r2SCAN gives LuScAl₂O₆ (Fm3̄m) a cell volume per atom of 9.7 Å3/atom.
MACE-MPA-0 (machine-learned potential) gives MoAg (Cmmm) ((100) biaxial strain, ε = -1%) a cell volume per atom of 16.5 Å3/atom.
GFN1-xTB (tight binding) gives NiSi2 (Fm-3m) (-1.5% uniaxial strain along [001]) a cell volume per atom of 15.0 Å3/atom. In experiments on unstrained NiSi2 (Fm-3m), the volume is 13.17 Å³/atom (diffraction).
SevenNet-l3i5 (machine-learned potential) predicts that Mo₂Ni₃P (P6₃/mmc) ((101̄0) biaxial strain, ε = -2.25%) has a cell volume per atom of 11.8 Å3/atom.
CHGNet 0.3.0 (machine-learned potential) predicts that Pb₂FeNbO₆ (P4/mmm) ((001) biaxial strain, ε = -1.2%) (remark: not the ground state) has a cell volume per atom of 13.1 Å3/atom.
SevenNet-l3i5 (machine-learned potential) gives Ga₃AlO₆ (R3) (+1.2% uniaxial deformation along [112̄0]) a cell volume per atom of 9.8 Å3/atom.
PBE+D3(BJ) gives AlB₇P₈ (Imm2) a cell volume per atom of 16.1 Å3/atom.
MACE-MPA-0 (machine-learned potential) gives Mn₂AsCl (P6̄m2) a cell volume per atom of 19.3 Å3/atom.